Computed values

With r²SCAN+SOC, we obtain for Mo2Pt3Ag3 in #38 an enthalpy of formation of 0.25 eV per atom.
With r2SCAN, we obtain for RuAlO4 in #14 (remark: doubtful) an enthalpy of formation of -1.96 eV per atom.
Calculations on Mg3Y3Zn2Al in #189 with MS0 yield an enthalpy of formation of -0.31 eV per atom.
Calculations on TiNb4AlC2 in P-6m2 with TM yield an enthalpy of formation of -0.48 eV per atom.
Calculations on ordered Cs0.5Rb0.5SrBi in #99 with PET-MAD-S 1.6 (machine-learned potential) yield an enthalpy of formation of -0.90 eV per atom.
Calculations on Ba2Sb2O5 in #14 with LDA yield an enthalpy of formation of -2.41 eV per atom.
With HSE06, we obtain for ScZrRh2 in #225 an enthalpy of formation of -1.09 eV per atom.
Calculations on Ru3Al2Si in #123 with BEEF-vdW yield an enthalpy of formation of -0.70 eV per atom.
Calculations on MgPb2SnSe3S in #6 with SCAN yield an enthalpy of formation of -0.73 eV per atom.
With HSE06, we obtain for Lu3NbO7 in #63 an enthalpy of formation of -3.40 eV per atom.
With RPA@r²SCAN, we obtain for PSeCl in #11 (remark: doubtful: it includes the strain energy of another functional's geometry) an enthalpy of formation of -0.16 eV per atom.
Calculations on Mo3Co in #223 with r²SCAN+rVV10 yield an enthalpy of formation of 0.10 eV per atom.
With PET-OMAD-S (machine-learned potential), we obtain for Pt2B in #58 an enthalpy of formation of -0.23 eV per atom.
With LDA, we obtain for ordered CdSe0.5Te0.5 in #122 an enthalpy of formation of -0.43 eV per atom.
With MS-PBEl, we obtain for Ti2VAl2 in #38 (remark: doubtful: it includes the strain energy of another functional's geometry) an enthalpy of formation of -0.25 eV per atom.
Calculations on ordered Y2S2Te0.5Se0.5 in #12 with r2SCAN yield an enthalpy of formation of -2.27 eV per atom.
Calculations on YRh2NiB in P4/mmm with PBEsol yield an enthalpy of formation of -0.72 eV per atom.
With r2SCAN, we obtain for TaVAl2 in #123 an enthalpy of formation of -0.25 eV per atom.
With r²SCAN+rVV10+SOC, we obtain for SrPb4S5 in #71 an enthalpy of formation of -1.00 eV per atom.
With PBEsol, we obtain for TiHf4AlC2 in #187 an enthalpy of formation of -0.59 eV per atom.
With PET-MAD-S 1.6 (machine-learned potential), we obtain for beta-Si3N4 in P63/m an enthalpy of formation of -1.31 eV per atom. When it is measured, the formation enthalpy is -828 kJ/mol (powder, 298.15 K, fluorine combustion calorimetry).
Calculations on RhPtSi in #216 with LDA yield an enthalpy of formation of -0.83 eV per atom.
With r2SCAN, we obtain for TiPtGe in #189 an enthalpy of formation of -0.81 eV per atom.
With LDA, we obtain for Sr3OTe2 in #164 an enthalpy of formation of -1.99 eV per atom.
Calculations on ordered Sr0.5Ca0.5AuSn in #164 with r2SCAN yield an enthalpy of formation of -0.78 eV per atom.
With PBEsol, we obtain for NbNiPd in I4mm an enthalpy of formation of -0.31 eV per atom.
With optB88-vdW, we obtain for La4Ag3Zn in #123 (remark: doubtful: it includes the strain energy of another functional's geometry) an enthalpy of formation of -0.28 eV per atom.
Calculations on Cu2HgSiSe4 in #121 with BEEF-vdW yield an enthalpy of formation of -0.25 eV per atom.
Calculations on SrCdF4 in #88 with HSE06 yield an enthalpy of formation of -3.19 eV per atom.
With SevenNet-l3i5 (machine-learned potential), we obtain for CoRh2Ir in I-4m2 an enthalpy of formation of 0.04 eV per atom.
Calculations on YNbN2 in #194 with optB86b-vdW yield an enthalpy of formation of -1.71 eV per atom.
Calculations on ordered In0.5Al0.5As0.25Sb0.75 in #25 with LDA yield an enthalpy of formation of -0.18 eV per atom.